DFT results

Measurements on ZnCdSe2 (alloy, F-43m) find a band gap of 2.1 eV (experimental value quoted from Adachi's 2009 compilation).
Q: What does PBE0@PBE give for ZnCdSe2 (P3m1)?
A: The calculated maximum gap around the Fermi energy is 2.280 eV and the calculated E_LUMO − E_HOMO is 2.280 eV.

Task: estimate the DFT (PBEsol) result for Al6Pt2NiRu3 (010) (Cmmm) (d_slab = 19.2 Å).
Answer: surface energy per unit area 1.97 J/m^2

Q: What does DFT (PBEsol) give for AlB2-type niobium diboride (ε_biaxial = +1.2%, strain plane (0001))?
A: The density of states within about 0.4 eV of the Fermi energy is 0.318 states/eV per atom.

Experiment gives CrSb2 (orthorhombic marcasite, Pnnm) an ordered moment of 1.9 μB (for Cr, neutron diffraction).
Q: What does DFT (PBE) give for CuAl2-type chromium diantimonide?
A: The density of states within about 0.2 eV of the Fermi energy is 0.541 states/eV per atom, the spin polarization P close to the Fermi level is 34.80 % and the highest spin moment of any atom is 2.084 μB.

Task: estimate the r2SCAN meta-GGA result for InSc2YN4 (100) (I-4m2) (d_slab = 11.6 Å).
Answer: electron affinity (EA) 2.48 eV

Q: What does DFT-LDA give for a 2D sheet of MoTa3S8?
A: The density of states within about 0.4 eV of the Fermi energy is 0.496 states/eV per atom.

Task: estimate the optB88-vdW result for Ga4Ti2Y (101) (I4/mmm) (d_slab = 8.3 Å).
Answer: vacuum work function 4.34 eV

Task: estimate the PBEsol0 result for RbK5S6 (Amm2).
Answer: calculated maximum gap around the Fermi energy 3.310 eV and calculated E_LUMO − E_HOMO 3.310 eV

Q: What does MACE-MPA-0 (machine-learned potential) give for a neutral O vacancy (site 5 of 6) in Hf3ZrO8 (Amm2) (24-atom cell, from the pure elements)?
A: The formation enthalpy is 5.76 eV.

Q: What does PET-MAD-S 1.6 (machine-learned potential) give for HfZrGeSi3N8 (Pm)?
A: The formation energy from the elements is -1.05 eV/atom.

Q: What does DFT (PBEsol) give for neutral antisite Al on the Ga sublattice (Al_{Ga}) in GaAlP2 (P-4m2) (32 atoms per supercell, pure elements as reference)?
A: The formation enthalpy is -0.35 eV.

Q: What does DFT (PBEsol) give for Co2VZrSi2 (Pmn2_1) (remark: doubtful: it includes the strain energy of another functional's geometry)?
A: The formation energy from the elements is -0.75 eV/atom.

Q: What does DFT-LDA give for the (100) surface of InCl (Cmcm) (4.3 Å film)?
A: The electron affinity (EA) is 3.14 eV.

Q: What does WC give for hR3-calcium disilicide (11-20) (d_slab = 3.8 Å)?
A: The density of states within about 0.2 eV of the Fermi energy is 0.373 states/eV per atom.

Q: What does WC give for B1 magnesium selenide (110) (d_slab = 9.7 Å) (remark: doubtful: it includes the strain energy of another functional's geometry)?
A: The surface energy per unit area is 0.85 J/m^2.

Q: What does DFT (PBEsol) give for GaIn2Sc3N6 (P2/m)?
A: The mixing energy relative to ScInN2 and ScGaN2 in the P2/m structure is 25.92 meV/atom.

Task: estimate the r2SCAN meta-GGA result for Hf3WO8 (C222).
Answer: calculated band gap 0.00 eV

Q: What does revPBE+D3 give for BiSbI6 (R3)?
A: The calculated lowest direct band-gap energy E_dir is 2.184 eV.

Task: estimate the revPBE result for rock salt indium(III) nitride (110) (Fm-3m) (d_slab = 11.7 Å).
Answer: density of states within about 0.2 eV of the Fermi energy 0.178 states/eV per atom

Q: What does DFT (PBE) give for the neutral Si vacancy (V_{Si}) (site 1 of 3) in Ge5Si3 (P3m1) (Ge-rich environment, 32 atoms per supercell) (remark: doubtful: it includes the strain energy of another functional's geometry)?
A: The formation enthalpy is 1.84 eV.

Q: What does r2SCAN meta-GGA give for CdTl2GeTe4 (100) (I-42m) (d_slab = 8.3 Å)?
A: The calculated band gap is 1.27 eV.

In experiments on Pt2Si (I4/mmm), the formation enthalpy is -213.4 kJ/mol, or -0.73719 eV/atom.
Task: estimate the MACE-MPA-0 (machine-learned potential) result for diplatinum silicide (P-62m).
Answer: formation energy from the elements -0.62 eV/atom

Q: What does HSEsol give for YLu2ScO6 (R3) (remark: doubtful: it includes the strain energy of another functional's geometry)?
A: The mixing energy relative to YSc3O6 and YLu3O6 in the R3 structure is 6.143 meV/atom.

Q: What does HSE06+D3(BJ) give for GaAlIn2As3Sb (Pmm2) (remark: doubtful: it includes the strain energy of another functional's geometry)?
A: The mixing energy relative to In2Ga2As3Sb and In2Al2As3Sb in the Pmm2 structure is -8.564 meV/atom.